r²SCAN run on Na4TeO5 (space group I4) finished: net moment = 0.00 μB/atom
HSE06 run on Na3La(BO3)2 (space group P21/c) finished: computed least direct gap = 5.44 eV, density = 3.48 g/cm³
r²SCAN run on MnTaO4 (space group Cmmm) finished: density = 7.33 g/cm³, energy above competing phases = 6 meV/atom, cohesive energy = 6.40 eV/atom
PBEsol run on Ta4Si2C5 (space group R-3m) finished: energy of formation = -0.36 eV/atom
r2SCAN+rVV10 run on Li24B3As3(PO4)8 (space group P321) finished: net moment = 0.00 μB/atom
r²SCAN run on La2SnTe (space group P4/mmm) finished: net moment = 0.00 μB/atom
HSE06 run on Pt2IrTeSe5 (space group Pm), temperature: 300 finished: lattice thermal conductivity in its best direction at 300 K by the Boltzmann equation in HSE06 = 46.11 W/(m K), mean lattice thermal conductivity with one isotope of each element at 300 K by the Boltzmann equation in HSE06 = 23.70 W/(m K), share of the heat-carrying phonons' scattering that is by four-phonon collisions at 300 K by the Boltzmann equation in HSE06 = 5.3 %, free path beyond which half of the heat is carried at 300 K by the Boltzmann equation in HSE06 = 132.5 nm, lattice thermal conductivity along a at 300 K by the Boltzmann equation in HSE06 = 18.09 W/(m K), lattice thermal conductivity along b at 300 K by the Boltzmann equation in HSE06 = 46.11 W/(m K)
Meep, on r2SCAN run on PbPdO2 (space group Imma) finished: wire-grid extinction ratio at 248 nm = 37.7 dB, wire-grid transmittance at 248 nm = 43 %
r²SCAN run on Cs2AgIn2GaTe6 (space group C2/c) finished: bulk modulus = 21 GPa
r²SCAN run on YPtSi3 (space group I4mm), (101) surface finished: surface energy = 1.14 J/m2
an NMR calculation (GIPAW in r2SCAN-L) run on BaPdF4 (space group P4/mbm), element: F finished: span of ¹⁹F's shielding = 543 ppm
r²SCAN run on ZnHf2S4 (space group P-3m1) finished: volume = 20.6 Å³/atom
PBEsol, with the gap widened to HSE06's run on Al3AsP2 (space group I-4m2), carriers: electrons finished: electronic permittivity with the gap widened to HSE06's = 7.8, static permittivity with the gap widened to HSE06's = 9.9
HSE06 run on CoBO3 (space group P6322) finished: computed least direct gap = 3.19 eV
r²SCAN run on (10-14) Zr2BSe surface (space group R-3m) finished: surface energy = 1.20 J/m2
r²SCAN run on calcium-ferrite-type CaGa2O4 (space group Pnma) finished: computed least direct gap = 4.07 eV
r2SCAN+rVV10 run on TlBi2AuTe4 (space group R-3m) finished: computed least direct gap = 0.65 eV, computed band gap with spin-orbit coupling = 0.00 eV
r2SCAN+rVV10 run on Tl2SeS (space group Fmmm), (100) surface finished: surface energy = 0.31 J/m2
r²SCAN run on ordered Ga0.75Al0.25N (space group Cm) finished: volume = 11.1 Å³/atom
r2SCAN+rVV10 run on CaY3Te3I2 (space group P3m1) finished: width of the hyperbolic range of photon energy = 0.66 eV, chroma C* = 31, lightness L* = 56, redness a* = 1, yellowness b* = 31, least plasma energy over polarisations = 0.02 eV
r²SCAN run on ZnO (space group P63mc) finished: lattice thermal conductivity in its best direction at 300 K by the Boltzmann equation in r2SCAN = 37.16 W/(m K), ratio of the lattice thermal conductivity to the linear expansion at 300 K in r2SCAN = 9.65 MW/m
PBEsol run on Y4GaS3 (space group R-3m) finished: volume = 21.4 Å³/atom
r2SCAN+rVV10 run on PbSn2PoTe2 (space group P3m1) finished: computed band gap = 0.32 eV
r²SCAN run on TiO2(B), (001) facet finished: ionization energy = 7.21 eV; vs experiment: TiO2 (P42/mnm): ionisation energy = 7.57 eV (single crystal, (001) face, UPS work function plus XPS valence-band edge)